Computed values

Experimentally, NbP (I41md) has a = 3.335, c = 11.379 Å (non-centrosymmetric tetragonal, 300 K, powder XRD) and a density of 6.5 g/cm³ (tetragonal, 298 K). With DFT-LDA, we obtain for NbP [I41md] a lattice constant a of 3.301 angstrom, a lattice constant c of 11.21 angstrom, a density ρ of 6.738 g/cm3, a mean nearest-neighbour distance of 2.503 angstrom and a minimum atomic pair distance r_min of 2.503 angstrom.